First-principles data

HSEsol predicts that La12OsMo11N36 (P1) has a volume of 15.8 Å³ per atom. r²SCAN gives Sc2Ti3O9 (C2/c) a volume of 10.9 Å³ per atom. GGA-PBEsol predicts that ordered Cs0.5Na0.5CaReO5 (P4/nmm) has a volume of 17.7 Å³ per atom. r²SCAN gives WSi2P4 (P6_3/mmc) a volume of 19.2 Å³ per atom. r²SCAN gives Ca2Hf7O16 (R-3) a volume of 12.2 Å³ per atom. Experimentally, it has a volume of 12.21 Å³/atom (diffraction). r²SCAN gives Ca2RuNbO6 (P2_1/c) a volume of 11.8 Å³ per atom. r²SCAN gives Mg3Cu2 (P4_2/mnm) a volume of 16.8 Å³ per atom. r²SCAN predicts that Cu3Au-type ZrIr3 has a volume of 15.5 Å³ per atom. Measurements on ZrIr3 (Pm-3m) find a volume of 15.29 Å³/atom (diffraction). r²SCAN predicts that V3Ni2Si (Fd-3m) has a volume of 12.4 Å³ per atom. r²SCAN predicts that Y4PtS2 (Cmcm) has a volume of 23.8 Å³ per atom. r²SCAN gives PbSbF7 (P-1) a volume of 14.1 Å³ per atom. r²SCAN predicts that Ag5Fe4Ga3Se12 (P1) has a volume of 24.3 Å³ per atom. r²SCAN gives LuRh2B2 (I4/mmm) a volume of 12.6 Å³ per atom. r²SCAN+U predicts that A-site-ordered perovskite LaCu3Fe4O12 has a volume of 10.2 Å³ per atom. Measurements on it find a volume of 10.21 Å³/atom (100 K, diffraction). r²SCAN+rVV10 predicts that Sr2BeAs2 (Ibam) has a volume of 24.8 Å³ per atom. r²SCAN+rVV10 gives Sr4Bi2O (I4/mmm) a volume of 31.2 Å³ per atom. r²SCAN gives GaAlO3 (C2/m) a volume of 9.9 Å³ per atom. r²SCAN gives Re3Ir (P6_3/mmc) a volume of 14.5 Å³ per atom. r²SCAN+rVV10 gives NaCl-type ThS a volume of 23.2 Å³ per atom. When it is measured, the volume is 22.80 Å³/atom (diffraction). r²SCAN predicts that Ta2CSe (P4/nmm) has a volume of 16.0 Å³ per atom. r²SCAN predicts that LaPa3N4 (Cmmm) has a volume of 15.8 Å³ per atom. r²SCAN predicts that ordered HfSb0.5As0.5 (Amm2) has a volume of 21.2 Å³ per atom. r²SCAN gives olivine-type CaMnGeO4 a volume of 13.1 Å³ per atom. r²SCAN gives Ba25TiF54 (P1) a volume of 20.0 Å³ per atom. r²SCAN+rVV10 predicts that YScSb2 (R-3m) has a volume of 27.4 Å³ per atom. r²SCAN gives TaSiAs (P4/nmm) a volume of 16.1 Å³ per atom. Experimentally, it has a volume of 16.03 Å³/atom (diffraction). r²SCAN predicts that U4Hf5P10 (C2/m) has a volume of 20.8 Å³ per atom. r²SCAN+rVV10 predicts that Mg2InVN4 (I-42m) has a volume of 12.7 Å³ per atom. HSE06+D3 gives BiSbSeS2 (Pnma) a volume of 24.4 Å³ per atom. HSE06+D3 predicts that (NH4)8(ClO4)(IO4)7 (P1) has a volume of 11.0 Å³ per atom. r²SCAN+rVV10 gives LiSc2I2Br (I4/mmm) a volume of 26.2 Å³ per atom. r²SCAN+rVV10 predicts that BaSnSeS (P21/c) has a volume of 31.1 Å³ per atom.